Computed values

CoFeGe4 [I422, no. 97] / r²SCAN / volume 14.2 Å³/atom
SrUF$_{6}$ [Fm$\bar{3}$m] / r2SCAN+rVV10 / volume 24.2 Å³/atom
SrMg$_{2}$V$_{2}$O$_{8}$ [I4$_{1}$cd] / r²SCAN / volume 12.2 Å³/atom
Cu$_{8}$Sn$_{3}$MoSe$_{4}$S$_{8}$ [Cm] / r²SCAN / volume 20.6 Å³/atom
La$_{5}$Pd$_{5}$Cu$_{2}$ [C2/m] / r²SCAN / volume 23.5 Å³/atom
Ba$_{16}$CoSc$_{7}$Mo$_{8}$O$_{48}$ [Fmmm] / r2SCAN+U / volume 13.7 Å³/atom
Y$_{17}$Zr$_{6}$WO$_{36}$ [P1] / r²SCAN / volume 14.4 Å³/atom
calcium-ferrite-type CaGa2O4 [Pnma] / r²SCAN / volume 10.3 Å³/atom [measured: CaGa2O4 (P21/c): volume = 13.29 Å³/atom (diffraction)]
Li4HfTe4 [I-42m] / r2SCAN+rVV10 / volume 30.4 Å³/atom
ScPt$_{6}$Sb [P4/mmm] / r²SCAN / volume 16.2 Å³/atom
Ge3AsP2 [C2/m] / rev-vdW-DF2 / volume 22.0 Å³/atom
Fe7Pt [Im-3m] / r²SCAN / volume 12.4 Å³/atom
CuHg2GaS4 [I-42m], no spin / HSE06 / volume 22.3 Å³/atom
TiNbSn [Cmcm] / r²SCAN / volume 18.7 Å³/atom
Al2Te3 [R-3m] / r2SCAN+D4 / volume 27.5 Å³/atom
CdSbBr [P21/m] / rev-vdW-DF2 / volume 30.8 Å³/atom
CrO$_{2}$ [Pnma] / r2SCAN+U+rVV10 / volume 10.2 Å³/atom [measured: CrO2 (P42/mnm): volume = 9.50 Å³/atom (diffraction)]
V$_{6}$GaGe [Pm$\bar{3}$] / r²SCAN / volume 13.6 Å³/atom
BaSrGdBiO$_{6}$ [P2$_{1}$] / r2SCAN+rVV10 / volume 15.5 Å³/atom
AuTaS2 [P-6m2] / r²SCAN / volume 18.6 Å³/atom
TaPt$_{2}$Be [P4/mmm] / r²SCAN / volume 13.7 Å³/atom
D022 HfAl$_{3}$ / r²SCAN / volume 17.0 Å³/atom
Nb36PtSi23 [Pmm2] / r²SCAN / volume 15.9 Å³/atom
Ni$_{3}$Ir$_{2}$ [C2/m] / r²SCAN / volume 12.0 Å³/atom
ScInS$_{3}$ [Cmc2$_{1}$] / r2SCAN+rVV10 / volume 23.3 Å³/atom
MnPt$_{2}$Se$_{6}$ [C2/m] / r2SCAN+rVV10 / volume 22.4 Å³/atom
Y$_{3}$GaO [Cmcm] / r²SCAN / volume 21.1 Å³/atom
Mn2Pd4InSn [R-3m] / r²SCAN / volume 16.3 Å³/atom
Li$_{2}$HgSiO$_{4}$ [Pmn2$_{1}$] / r²SCAN / volume 11.2 Å³/atom
ScTe$_{2}$ [P$\bar{3}$m1] / r2SCAN+rVV10 / volume 30.2 Å³/atom
Mn$_{2}$TiSe$_{4}$ [Cm] / r²SCAN / volume 21.1 Å³/atom
FeSi-type CoSi / r²SCAN / volume 10.5 Å³/atom